First-principles data

formula, symmetry, case, theory, result, lab value
W4MoS6Te4, -, sheet, HSE06, theoretical widest gap near the Fermi level 1.794 eV; theoretical gap between filled and empty levels 1.794 eV, -
Be2Zn4SeTe5, Cm, -, PBEsol, theoretical widest gap near the Fermi level 1.397 eV; theoretical gap between filled and empty levels 1.397 eV, -
LaYCN2O2, P3m1, -, HSE06, theoretical widest gap near the Fermi level 5.140 eV; theoretical gap between filled and empty levels 5.140 eV, -
Ca3WO6 (tricalcium tungstate), R-3, -, HSE06, theoretical widest gap near the Fermi level 4.897 eV; theoretical gap between filled and empty levels 4.897 eV, "Ca3WO6 (P21/c): band gap 3.6 eV (powder, diffuse reflectance)"
WMo3Se8, Imm2, "neutral W-on-Mo antisite (site 2 of 2), 24-atom cell", CAM-B3LYP, theoretical widest gap near the Fermi level 3.542 eV; theoretical gap between filled and empty levels 3.542 eV, -
GaAl2P3, Pm, "point defect Se_P (site 4 of 6), 1-in-12 replacement", PBEsol, theoretical widest gap near the Fermi level 1.258 eV; theoretical gap between filled and empty levels 0.000 eV, -
YScN2, P-3m1, "point defect P_N (next to 6 Y), 1-in-24 replacement", HSE06, theoretical widest gap near the Fermi level 0.578 eV; theoretical gap between filled and empty levels 0.578 eV, -
Li2CuAsS4, I-42m, "O substituting for S, 1 in 20", vdW-DF2, theoretical widest gap near the Fermi level 1.068 eV; theoretical gap between filled and empty levels 1.068 eV, -
Cu2ZnSnS4, P-42c, "Ge substituting for Sn, 1 in 4", DD-RSH-CAM, theoretical widest gap near the Fermi level 1.761 eV; theoretical gap between filled and empty levels 1.761 eV, -
SrLa2O4, Cmcm, "point defect S_O (next to 2 La and 2 Sr), 1-in-16 replacement", DD-r2SCANH, theoretical widest gap near the Fermi level 4.575 eV; theoretical gap between filled and empty levels 4.575 eV, -
ordered CuIn0.5Al0.5O2, Pmma, "point defect V_O^{×} (next to 2 Al, 1 Cu and 1 In), supercell size: 32 atoms", WC, theoretical widest gap near the Fermi level 1.291 eV; theoretical gap between filled and empty levels 1.291 eV, -
ScAg5O9, P1, distant pair, r2SCAN+D3(BJ)-ATM, theoretical widest gap near the Fermi level 0.610 eV; theoretical gap between filled and empty levels 0.610 eV, -
InS (indium monosulfide), Pnnm, "point defect Ti_In, 6.25% Ti substitution", HSE06, theoretical widest gap near the Fermi level 1.028 eV; theoretical gap between filled and empty levels 0.000 eV, "undoped InS (orthorhombic, Pnnm): band gap 1.9 eV"
ordered In0.625Al0.375P0.375As0.625, Pm, "point defect Sb_As (site 5 of 5), 1-in-10 replacement", PBEsol, theoretical widest gap near the Fermi level 0.589 eV; theoretical gap between filled and empty levels 0.589 eV, -
La3CuSnSe7, P63, "point defect Bi_Se (site 1 of 3), 1-in-14 replacement", HSE06, theoretical widest gap near the Fermi level 1.432 eV; theoretical gap between filled and empty levels 0.000 eV; net spin moment of the cell 1 μB; largest spin moment on one atom 0.298 μB, -
SrS3 (strontium trisulfide), Aea2, "point defect Lu_Sr, 12.5% Lu substitution", HSE06, theoretical widest gap near the Fermi level 1.538 eV; theoretical gap between filled and empty levels 0.000 eV, -